{"compound": "Au3Ag4In2", "space_group": "C2/m", "method": "DFT-r2SCAN", "DOS within ~0.2 eV of E_F [states/eV per atom]": 0.291, "modulus of rigidity (Hill average) [GPa]": 22.73, "E_VRH [GPa]": 63.69, "VRH Poisson's ratio": 0.401, "v_L (polycrystal) [km s⁻¹]": 3.297, "shear sound speed (polycrystalline) [km s⁻¹]": 1.340}
{"compound": "GdNdO2", "space_group": "No. 166", "method": "DFT-PBEsol", "volume [Å³/atom]": 14.6}
{"compound": "Ti9O17", "space_group": "P-1", "system": "-2% biaxial strain in the (010) plane", "method": "DFT-r2SCAN", "distance from O to its farthest first-shell neighbor [Å]": 2.149, "lattice strain perpendicular to the (010) planes [%]": 1.486}
{"compound": "TlPtAsO6", "space_group": "No. 149", "method": "DFT-r2SCAN", "calculated smallest direct gap [eV]": 0.857}
{"compound": "FeMnPt3Ni", "space_group": "No. 99", "system": "P = 2 GPa", "method": "DFT-r2SCAN", "remark": "not the ground state", "DOS within ~0.2 eV of E_F [states/eV per atom]": 0.861, "near-E_F spin polarization [%]": -62.94, "maximum site-projected spin moment [μ_B]": 3.996}
{"compound": "SnGe2Br6", "space_group": "No. 12", "method": "DFT-HSE06", "calculated smallest direct gap [eV]": 2.670, "median ħω of optical transitions [eV]": 5.802}
{"compound": "Na5NpO6", "space_group": "No. 12", "system": "+1.5% (100) biaxial strain", "method": "DFT-PBEsol", "reciprocal of the direction-averaged inverse hole effective mass [m_e]": 3.225, "strain-induced change in total energy [meV per atom]": 2.104, "avg. in-plane stress (+ = tension) [GPa]": 1.706}
{"compound": "LaMn2Sn2", "space_group": "I4/mmm", "method": "MS-PBEl", "remark": "not the ground state", "magnetization M [Bohr magnetons per atom]": 1.53}
{"compound": "Ca2Co2N3", "space_group": "No. 12", "method": "DFT-PBEsol", "remark": "doubtful", "DOS within ~0.2 eV of E_F [states/eV per atom]": 0.670, "near-E_F spin polarization [%]": -16.79, "maximum site-projected spin moment [μ_B]": 0.435}
{"compound": "Ca2NiN2", "space_group": "No. 139", "system": "+2.4% shear, axes [001] and [110]", "method": "DFT-PBEsol", "remark": "doubtful: it relaxed to a cell whose proportions differ from the given one's by over 8%", "maximum site-projected spin moment [μ_B]": 0.912, "strain-induced change in total energy [meV per atom]": 0.982, "shear stress [GPa]": 0.886}
{"compound": "Ni3Sn", "space_group": "No. 59", "experiment": "Ni3Sn (P63/mmc): band gap = 0 eV (a metal, no gap)", "method": "DFT-PBEsol", "calculated band gap E_g [eV]": 0.00}
{"compound": "LiAlS2", "space_group": "No. 166", "method": "DFT-r2SCAN", "formation energy from the elements [eV per atom]": -1.23}